Simulation summary

When TiMoC (space group P3m1, no. 156) is calculated with MACE-MPA-0 (machine-learned potential) (remark: without LO-TO splitting), the ω<sub>max</sub>(Γ) is 503 1/cm.

We ran DFT (PBEsol) on YTaC<sub>2</sub> (space group R-3m, no. 166) (remark: without LO-TO splitting) and found that its ω<sub>max</sub>(Γ) is 676 1/cm.

We ran Stillinger-Weber (force field) on Zn<sub>3</sub>SSe<sub>2</sub> (space group I-4m2, no. 119) (-3% [001] uniaxial strain) (remark: without LO-TO splitting) and found that its ω<sub>max</sub>(Γ) is 437 1/cm.

We ran PET-OMAD-S (machine-learned potential) on RbYS<sub>2</sub> (space group R-3m, no. 166) (+2% biaxial strain in (11-20), no Poisson relaxation) (remark: without LO-TO splitting) and found that its ω<sub>max</sub>(Γ) is 257 1/cm.

When Be (beryllium) (space group P6<sub>3</sub>/mmc, no. 194) (-0.8% (0001) biaxial strain) is calculated with PET-OMAD-S (machine-learned potential) (remark: without LO-TO splitting), the ω<sub>max</sub>(Γ) is 710 1/cm.

When ordered AlAs<sub>0.5</sub>Sb<sub>0.5</sub> (space group R3m, no. 160) is calculated with SevenNet-l3i5 (machine-learned potential) (remark: without LO-TO splitting), the ω<sub>max</sub>(Γ) is 327 1/cm.

We ran PET-OMat-S+D3(BJ) (machine-learned potential) on ordered Ga<sub>0.625</sub>Al<sub>0.375</sub>Se (space group P3m1, no. 156) (remark: without LO-TO splitting) and found that its ω<sub>max</sub>(Γ) is 407 1/cm.

When CaSO<sub>4</sub> (calcium sulfate) (space group F-43m, no. 216) (+1% [001] uniaxial strain) is calculated with DFT (PBE) (remark: doubtful: differences from other cells or methods may come from unequal k-meshes, smearings or other settings; without LO-TO splitting), the ω<sub>max</sub>(Γ) is 1071 1/cm. In the lab, unstrained CaSO4 (Cmcm) shows a highest zone-centre phonon of 1160 cm⁻¹ (Raman).

We ran SevenNet-0 (machine-learned potential) on InAsOF<sub>5</sub> (space group C2/m, no. 12) (remark: without LO-TO splitting) and found that its ω<sub>max</sub>(Γ) is 729 1/cm.

We ran DFT (PBEsol) on ZnGeN<sub>2</sub> (zinc germanium nitride) (space group R3m, no. 160) (under 2.5 GPa pressure) (remark: without LO-TO splitting) and found that its ω<sub>max</sub>(Γ) is 778 1/cm. Measurements on ZnGeN2 (Pna21) at ambient pressure find a highest zone-centre phonon of 785.9 cm⁻¹ (single crystal, polarized micro-Raman).

When ordered AlSe<sub>0.75</sub>S<sub>0.25</sub> (space group P3m1, no. 156) is calculated with PBE+D3(BJ) (remark: without LO-TO splitting), the ω<sub>max</sub>(Γ) is 472 1/cm.

We ran PET-OMAD-S (machine-learned potential) on YSc<sub>3</sub>P<sub>4</sub> (space group R-3m, no. 166) (remark: without LO-TO splitting) and found that its ω<sub>max</sub>(Γ) is 353 1/cm.

We ran DFT (PBE) on ZnO (zinc oxide) (space group P6<sub>4</sub>22, no. 181) (remark: without LO-TO splitting) and found that its ω<sub>max</sub>(Γ) is 536 1/cm. When ZnO (P63mc) is measured, the highest zone-centre phonon is 552 cm⁻¹ (the silent B1 mode, at 10 K, by inelastic neutron scattering, on a single crystal).

When RuIr (space group P4/mmm, no. 123) (+2.25% biaxial strain in (001), no Poisson relaxation) is calculated with DFT (PBEsol) (remark: without LO-TO splitting), the ω<sub>max</sub>(Γ) is 152 1/cm.

We ran PET-OMAD-S (machine-learned potential) on rock-salt ZrN (space group Fm-3m) (+2.25% uniaxial strain along [001], other dimensions held) (remark: without LO-TO splitting) and found that its ω<sub>max</sub>(Γ) is 492 1/cm.

We ran DFT (PBEsol) on hexagonal yttrium oxide (space group P-3m1, no. 164) (sheared by +3% between the [11-20] and [0001] axes) (remark: without LO-TO splitting) and found that its ω<sub>max</sub>(Γ) is 511 1/cm. Experiment gives unstrained Y2O3 (Ia-3) a highest zone-centre phonon of 592 cm⁻¹ (powder, Raman).

When Mg3AsH3 (space group Pm-3m) is calculated with DFT (PBEsol) (remark: without LO-TO splitting), the ω<sub>max</sub>(Γ) is 601 1/cm.

We ran PET-MAD-S 1.6 (machine-learned potential) on ordered Ta<sub>0.5</sub>Nb<sub>0.5</sub>C (space group Imm2, no. 44) (remark: without LO-TO splitting) and found that its ω<sub>max</sub>(Γ) is 585 1/cm.

When ScTaO<sub>4</sub> (scandium tantalate) (space group P-4m2, no. 115) is calculated with DFT (PBE) (remark: without LO-TO splitting), the ω<sub>max</sub>(Γ) is 663 1/cm.

When TaNiSi (space group F-43m, no. 216) is calculated with PET-OMat-S (machine-learned potential) (remark: without LO-TO splitting), the ω<sub>max</sub>(Γ) is 303 1/cm.

When AgNaHI (space group P4mm, no. 99) is calculated with DFT (PBE) (remark: without LO-TO splitting), the ω<sub>max</sub>(Γ) is 846 1/cm.

When ordered Sn<sub>0.2</sub>Si<sub>0.3</sub>Ge<sub>0.5</sub> (space group C2, no. 5) is calculated with DFT (PBEsol) (remark: without LO-TO splitting), the ω<sub>max</sub>(Γ) is 389 1/cm.

When Ge<sub>2</sub>HfTiO<sub>6</sub> (space group I4mm, no. 107) is calculated with MACE-MPA-0 (machine-learned potential) (remark: without LO-TO splitting), the ω<sub>max</sub>(Γ) is 826 1/cm.

We ran Tersoff (force field) on zincblende Si<sub>0.5</sub>Ge<sub>0.5</sub> (+0.8% (110) biaxial strain) (remark: without LO-TO splitting) and found that its ω<sub>max</sub>(Γ) is 444 1/cm. In the lab, Si0.5Ge0.5 (diamond-type random alloy, Fd-3m) shows a highest zone-centre phonon of 490 cm⁻¹ (film, 300 K, Raman scattering).

When Mn<sub>2</sub>AsCl (space group P3m1, no. 156) is calculated with MACE-MPA-0 (machine-learned potential) (remark: not the ground state; without LO-TO splitting), the ω<sub>max</sub>(Γ) is 241 1/cm.

When WMo<sub>2</sub>Si<sub>6</sub> (space group C222, no. 21) (+2% [100] uniaxial strain) is calculated with r2SCAN meta-GGA (remark: without LO-TO splitting), the ω<sub>max</sub>(Γ) is 425 1/cm.

When ordered Ba<sub>0.5</sub>Ca<sub>0.5</sub>Sb<sub>2</sub> (space group Pm, no. 6) is calculated with PET-OMAD-S (machine-learned potential) (remark: without LO-TO splitting), the ω<sub>max</sub>(Γ) is 187 1/cm.

When ZrSi<sub>4</sub>C<sub>5</sub> (space group Imm2, no. 44) is calculated with PET-MAD-S 1.6 (machine-learned potential) (remark: without LO-TO splitting), the ω<sub>max</sub>(Γ) is 894 1/cm.

When LiAlNb2O6 (space group Pmm2) is calculated with MACE-MPA-0 (machine-learned potential) (remark: without LO-TO splitting), the ω<sub>max</sub>(Γ) is 885 1/cm.

We ran PBE+D3(BJ) on InN (indium nitride) (-0.75% (0001) biaxial strain) (remark: without LO-TO splitting) and found that its ω<sub>max</sub>(Γ) is 550 1/cm. As measured, InN (F-43m) has a highest zone-centre phonon of 457 cm⁻¹ (film, Raman scattering).

We ran PET-OMat-S (machine-learned potential) on FeCoPtNi (space group Pmmm, no. 47) (remark: without LO-TO splitting) and found that its ω<sub>max</sub>(Γ) is 240 1/cm.

We ran PET-OMat-S (machine-learned potential) on AlB2-type vanadium diboride (remark: without LO-TO splitting) and found that its ω<sub>max</sub>(Γ) is 912 1/cm.